DFT results

| crystal | symmetry | system | theory | remark | result | experiment |
|---|---|---|---|---|---|---|
| InSb3Te6 | - | P_Te center (site 5 of 6) in a sheet, x_P = 8.33% | PBE+D4 | - | computed highest occupied to lowest unoccupied eigenvalue gap 0.000 eV | - |
| Al2NP | R3m | - | GGA-PBEsol | - | bulk modulus K 99 GPa | - |
| CrFeCoZn | F-43m, No. 216 | (110) slab, 8.2-Å-thick slab | DFT-LDA | doubtful | DOS near EF (about ±0.2 eV) 1.194 states/eV per atom; spin polarization near the Fermi level -17.64 %; maximum local spin moment 2.955 Bohr magnetons | - |
| GeSi2N4 | Cc, No. 9 | - | vdW-DF-cx | - | computed band gap 3.24 eV | - |
| La3Au4Sn4 | Immm, No. 71 | - | r2SCAN+SOC | - | DOS near EF (about ±0.4 eV) 0.274 states/eV per atom | - |
| ferroelectric LiNbO3 | R3c | (11-20) surface, 5.2 Å film | HSE06@PBE | - | computed band gap 5.44 eV | bulk LiNbO3 (R3c): optical gap = 3.83 eV (optical absorption) |
| C54 TiGe2 | - | (100) slab, 7.4-Å-thick slab | DFT-LDA | - | mean nearest-neighbour (NN) spacing 2.521 Å; separation of the film's two opposite outermost atomic planes 6.192 Å; shortest interatomic contact 2.499 Å | - |
| CsTlSnCl6 | F-43m, No. 216 | - | DFT-LDA | doubtful | direction-averaged hole mass mh (harmonic mean) 1.706 m_e | - |
| Ga3PAs2 | Imm2, No. 44 | - | PBE+D3 | doubtful: it includes the strain energy of another functional's geometry | formation energy per atom -0.38 eV atom⁻¹ | - |
| orthorhombic TiNiSi | Pnma, No. 62 | (100) slab, 12.2-Å-thick slab | PET-OMat-S (machine-learned potential) | - | surface formation energy 2.51 J m⁻² | - |
| PbTi4P6O24 | R-3, No. 148 | Va_O^{0} center (site 2 of 4), 35-atom simulation cell | GGA-PBEsol | - | computed widest gap in the density of states around EF 2.043 eV; computed highest occupied to lowest unoccupied eigenvalue gap 2.043 eV | - |
| Mo4SSe7 | Pm, No. 6 | - | HSE03 | - | computed widest gap in the density of states around EF 1.151 eV; computed highest occupied to lowest unoccupied eigenvalue gap 1.151 eV | - |